AuSb3 (Im-3m): calculated and measured properties

Volume: calculated: r2SCAN+rVV10 25.47 Å³/atom | expt.: 28.09 Å³/atom (diffraction)